DFT results

| compound | symmetry | case | method | remark | result | experimental value |
|---|---|---|---|---|---|---|
| Li2SnF6 | P-31m | +1% uniaxial strain along [11-20], other dimensions held | HSE06 | - | calculated smallest valence-to-conduction band gap at the same k-point 7.337 eV | - |
| NbMoAl4 | F222 | at 15 gigapascals | PBE | - | distance from Mo to its farthest first-shell neighbor 2.790 Å; ΔV/V -9.080 % | - |
| Pb3HgSe4 | R-3m | - | GFN1-xTB (tight binding) | - | min. optical phonon freq. at Γ (imag. as negative) 48.84 cm-1 | - |
| low cristobalite (SiO2) | - | +2.25% shear, axes [110] and [001] | MACE-MPA-0+D3(BJ) (machine-learned potential) | - | elastic strain energy 1.525 meV/atom; shear stress 1.551 GPa | - |
| Co5Pd | Cm | non-spin-polarized | PBEsol | - | density of states within about 0.2 eV of the Fermi energy 2.864 states/eV per atom; E − E(FM start) 257.6 meV per Co atom | - |
| ZrO2 | P42/nmc | -2.25% uniaxial strain along [110] | PBEsol | - | elastic strain energy 7.838 meV/atom; applied uniaxial stress (σ > 0 for tension) -9.746 GPa | - |
| HfZr3O8 | I4/mmm | - | HSEsol | - | calculated band gap 4.94 eV | - |
| In4Al2P3Sb3 | P3m1 | - | MACE-MPA-0 (machine-learned potential) | without LO-TO splitting | highest-frequency Γ mode without LO–TO splitting 399 cm-1 | - |
| LaFeAl2O6 | I-42m | - | PET-OMat-S (machine-learned potential) | not the ground state; without LO-TO splitting | highest-frequency Γ mode without LO–TO splitting 745 cm-1 | - |
| FeAsS | P2_1/c | +6.75% shear, axes [100] and [010] | rSCAN | doubtful | reciprocal of the direction-averaged inverse hole effective mass 1.672 m_e | - |
| TiNbO4 | I4_1/a | - | r²SCAN | - | volume per atom 10.2 Å^3/atom | - |
| Sr2Nb2O7 | Cmc2_1 | biaxially strained by -1.5% in the (100) plane, cell otherwise fixed | PBEsol | - | calculated band gap 2.65 eV | unstrained Sr2Nb2O7 ((110) layered perovskite, Cmc21): band gap = 4.1 eV |
| Sn2SSe2Te | P3m1 | at 8 gigapascals | r2SCAN+D3(BJ)-ATM+SOC | - | density of states within about 0.2 eV of the Fermi energy 0.494 states/eV per atom | - |
| Ti3VO8 | C2/m | - | SevenNet-0 (machine-learned potential) | - | G_Hill 40.84 GPa; E_Hill 114.7 GPa | - |
| La2O2Se | P-3m1 | +1% (10-10) biaxial strain | LDA | doubtful | electron band mass 0.78 m_e | - |
| MgHfHg6 | P-6m2 | - | PET-OMat-S (machine-learned potential) | - | compression modulus 59 GPa | - |
| Cd4CuGaO6 | P2/m | at 6 gigapascals | PET-OMat-S (machine-learned potential) | - | volume per atom 12.0 Å^3/atom | - |
| Heusler MnNi2Ge | Fm-3m | - | PBE | - | net spin moment 0.99 μ_B/atom | - |
| HfZrO4 | Pc | +2.25% biaxial strain in the (010) plane, other dimensions held | PBE | - | calculated smallest valence-to-conduction band gap at the same k-point 4.019 eV | - |
| HfSeTe | P3m1 | - | PBE+D3(BJ) | - | compression modulus 32 GPa | - |
| Mg2SiO4 | P-3m1 | -3% (10-10) biaxial strain | PBEsol | - | calculated smallest valence-to-conduction band gap at the same k-point 4.934 eV | unstrained Mg2SiO4 (forsterite, Pnma): band gap = 8.7 eV (300 K, normal-incidence specular reflectance) |
| δ-LiV2O5 | Cmcm | - | LDA | - | length of lattice vector a 3.562 Å; b 9.575 Å; unit-cell parameter c 11.07 Å; volumetric mass density 3.322 g cm⁻³; mean NN distance 1.741 Å | a = 3.602, b = 9.905, c = 11.242 Å (diffraction, on the paper's own axes) |
| SrAl2TiO6 | P4/mmm | - | PBE+U | - | calculated band gap 0.59 eV | - |
| TiWO5 | Pmn21 | -2% uniaxial strain along [010] | PBE | - | distance from O to its farthest first-shell neighbor 2.012 Å; average transverse strain 0.342 % | - |
| TaMoS4 | P-6m2 | +1.5% (0001) biaxial strain | rSCAN | - | density of states within about 0.2 eV of the Fermi energy 0.394 states/eV per atom | - |
| Ge3N2O3 | Cmc21 | - | PBEsol | - | formation energy from the elements -0.89 eV per atom | - |
| Mg7V | Fm-3m | - | r2SCAN+rVV10 | not the ground state | net spin moment 0.40 μ_B/atom | - |
| Ga3P2Sb | P3m1 | - | PBEsol | - | density of states within about 0.2 eV of the Fermi energy 0.034 states/eV per atom; G_Hill 41.06 GPa; E_Hill 102.9 GPa; C11 128.3 GPa; C12 42.70 GPa; C13 34.05 GPa | - |
| CaGe | Cmcm | - | PET-OMat-S (machine-learned potential) | - | volume per atom 25.1 Å^3/atom | - |
| rock-salt InN | Fm-3m | uniaxially strained by +0.75% along [001] | PBEsol | - | density of states within about 0.2 eV of the Fermi energy 0.024 states/eV per atom; elastic strain energy 0.413 meV/atom; applied uniaxial stress (σ > 0 for tension) 1.514 GPa | - |
| VMoGe4 | P2_1/m | uniaxially strained by -2% along [100] | PBE | - | volume per atom 15.9 Å^3/atom | - |
| YMn2Al3 | P6/mmm | - | PBEsol | - | formation energy from the elements -0.26 eV per atom | - |